[GGA-PBE] HfTiNbN3 (P3m1, No. 156): DOS near E_F (about ±0.2 eV) = 0.365 states/eV per atom
[AM05] NaMgGa2Ge2 (P3m1, No. 156): DOS near E_F (about ±0.2 eV) = 0.273 states/eV per atom
[r²SCAN] Ti2W2CoCu3 (I4mm, No. 107): DOS near E_F (about ±0.2 eV) = 0.769 states/eV per atom
[RPBE] HfNbO4 (P-4m2, No. 115): DOS near E_F (about ±0.2 eV) = 0.668 states/eV per atom
[GGA-PBE] TaWN2 (P-6m2, No. 187): DOS near E_F (about ±0.2 eV) = 0.422 states/eV per atom, average electron speed at the Fermi level = 5.386 10⁵ m/s
[DFT-LDA] Cr3Co3Ir2 (P-6m2, No. 187), +1.6% biaxial strain in the (0001) plane, other dimensions held: DOS near E_F (about ±0.2 eV) = 1.072 states/eV per atom, total energy per atom referenced to zero strain = 13.29 meV atom⁻¹, mean in-plane stress σ_∥ (positive = tensile) = 11.43 GPa
[GGA-PBE] LaPb3 (Pm-3m, No. 221), on the lattice of LaIn3 (remark: doubtful): DOS near E_F (about ±0.2 eV) = 0.595 states/eV per atom, average electron speed at the Fermi level = 5.543 10⁵ m/s
[PBE+SOC] nickel (Ni) (Fm-3m, No. 225): DOS near E_F (about ±0.2 eV) = 1.681 states/eV per atom, average electron speed at the Fermi level = 2.772 10⁵ m/s, highest spin moment of any atom = 0.673 μ_B; vs measured: ordered moment = 0.62 μB (for Ni, neutron scattering)
[SCAN] CuIn4AuSn4 (C2, No. 5) (remark: doubtful: the k-mesh, or the interpolation on it, may be too coarse): DOS near E_F (about ±0.2 eV) = 0.350 states/eV per atom
[r²SCAN] SrBaRu2O6 (Fm-3m, No. 225), at 4 GPa: DOS near E_F (about ±0.2 eV) = 0.270 states/eV per atom, spin polarization near the Fermi level = -57.90 %, highest spin moment of any atom = 1.445 μ_B
[GGA-PBEsol] HgCdSeTe (Amm2): DOS near E_F (about ±0.2 eV) = 0.241 states/eV per atom, average electron speed at the Fermi level = 7.127 10⁵ m/s
[GGA-PBEsol] Hf2TiNbN4 (Pmmm, No. 47), -1% biaxial strain in the (100) plane: DOS near E_F (about ±0.2 eV) = 0.376 states/eV per atom, total energy per atom referenced to zero strain = 3.848 meV atom⁻¹, mean in-plane stress σ_∥ (positive = tensile) = -5.697 GPa
[revPBE] fcc aluminum: DOS near E_F (about ±0.2 eV) = 0.392 states/eV per atom, average electron speed at the Fermi level = 14.93 10⁵ m/s, polycrystalline shear modulus in the Voigt-Reuss-Hill approximation = 31.49 GPa, aggregate Young's modulus Y (VRH) = 83.10 GPa, C11 = 112.4 GPa, C12 = 58.77 GPa; vs measured: shear modulus = 26.1 GPa (fcc, polycrystal), Young's modulus = 70.3 GPa (isotropic), C11 = 107 GPa (face-centred cubic, literature experiment), C12 = 61 GPa (fcc, single crystal)
[GGA-PBEsol] Li2CoGeO4 (P2/m, No. 10), +2% uniaxial strain along [010], other dimensions held (remark: doubtful): DOS near E_F (about ±0.2 eV) = 0.369 states/eV per atom
[GGA-PBE] Si5Ge3Sn2 (R3m, No. 160), +1.5% biaxial strain in the (0001) plane, other dimensions held: DOS near E_F (about ±0.2 eV) = 0.048 states/eV per atom, total energy per atom referenced to zero strain = 4.955 meV atom⁻¹, mean in-plane stress σ_∥ (positive = tensile) = 2.218 GPa
[GGA-PBEsol] TiNbCu4 (F-43m, No. 216) (remark: doubtful): DOS near E_F (about ±0.2 eV) = 1.120 states/eV per atom, highest spin moment of any atom = 0.914 μ_B
[AM05] W3Re7 (P3m1): DOS near E_F (about ±0.2 eV) = 0.925 states/eV per atom
[BLYP] TaRhIr2 (P4/mmm, No. 123), on the lattice of TaRhCo2: DOS near E_F (about ±0.2 eV) = 0.318 states/eV per atom, average electron speed at the Fermi level = 7.687 10⁵ m/s
[GGA-PBE] Ni2Cu3 (C2/m), +2.4% biaxial strain in the (001) plane, other dimensions held (remark: doubtful): DOS near E_F (about ±0.2 eV) = 0.796 states/eV per atom, total energy per atom referenced to zero strain = 13.63 meV atom⁻¹
[DFT-LDA] MoFeAl6 (C2/m, No. 12): DOS near E_F (about ±0.2 eV) = 0.522 states/eV per atom
[DFT-LDA] Pb3Si (P-6m2, No. 187): DOS near E_F (about ±0.2 eV) = 0.576 states/eV per atom
[rSCAN] La2NiAlO6 (R-3, No. 148): DOS near E_F (about ±0.2 eV) = 0.286 states/eV per atom, spin polarization near the Fermi level = 100 %, highest spin moment of any atom = 0.998 μ_B
[GGA-PBE] VSeTe (P-6m2, No. 187): DOS near E_F (about ±0.2 eV) = 0.550 states/eV per atom, spin polarization near the Fermi level = -27.24 %, highest spin moment of any atom = 0.836 μ_B
[r2SCAN+rVV10] MoTeSe (P3m1) (remark: doubtful): DOS near E_F (about ±0.2 eV) = 0.288 states/eV per atom